formula; space group; system; theory; remark; result; experiment
MnCoPd2Ni8; P-1; +2.4% biaxial strain in the (001) plane, other dimensions held; HSE06; -; calculated bandgap 0.0 eV; -
Hg2Be4S3Se3; P3m1; -; TASK; -; effective mass of electrons 0.34 m₀; -
C5N4; R3c; +6.75% shear strain between [1-100] and [11-20]; mBJ; doubtful; hole effective mass m_h* harmonically averaged over directions 3.266 m₀; -
In4AlP3Sb2; Imm2; -; HSE06; -; calculated direct band gap 0.760 eV; -
Sr2Cu3O5; Cmmm; -; r2SCAN; -; maximum first-shell bond length around copper 1.964 Å; -
SrIrPdO6; P312; -; PBEsol; -; "DOS near E_F (about ±0.2 eV) 0.312 states/eV per atom; electron spin polarization in an energy window around E_F 4.08 %; maximum local spin moment 1.267 μ_B"; -
Ta2IrO6; P-3m1; -; r2SCAN; -; K_0 276 GPa; -
CaAg2SnSe4; I-42m; -; PBEsol; doubtful; hole effective mass m_h* harmonically averaged over directions 0.283 m₀; -
ZnTl2CdF6; P4/mmm; at 3 GPa; r2SCAN; -; calculated bandgap 4.2 eV; -
HfNiSi3; P2/m; -0.8% biaxial strain in the (100) plane; SevenNet-l3i5 (machine-learned potential); -; "strain energy per atom 1.279 meV/atom; mean in-plane stress σ_∥ (positive = tensile) -1.709 GPa"; -
gamma′-trinickel aluminide; -; -; OFR2; -; "DOS near E_F (about ±0.2 eV) 0.710 states/eV per atom; average Fermi velocity 2.732 10⁵ m/s; electron spin polarization in an energy window around E_F -55.81 %; maximum local spin moment 0.283 μ_B"; ordered moment = 0.075 μB (cubic Cu3Au type (L1_2), for Ni, magnetisation)
C38H22; P21/c; at 0.5 GPa; PBEsol+D3; -; calculated direct band gap 1.373 eV; -
ZrAl3-type Pd3In; I4/mmm; +1% uniaxial strain along [001]; r2SCAN; -; "strain energy per atom 0.333 meV/atom; σ (uniaxial, tension positive) 0.706 GPa"; -
Mg3InHf4Co6; Pm; -; PET-OMat-S (machine-learned potential); -; "G_H 42.70 GPa; E_VRH 113.5 GPa; Voigt-Reuss-Hill Poisson ratio ν_VRH 0.329; isotropic aggregate V_P 4.294 km s⁻¹; polycrystalline shear wave velocity 2.168 km s⁻¹; θ_D from elastic constants 284.9 K"; -
rock-salt CaO; Fm-3m; -2.4% biaxial strain in the (110) plane; HSE06; -; effective mass of electrons 0.54 m₀; unstrained CaO (phase not stated): electron mass = 0.68 m_e (700 to 800 K, polaron, Hall mobility)
Sn3Si4C3; R3m; -; r2SCAN; doubtful; DOS near E_F (about ±0.2 eV) 0.137 states/eV per atom; -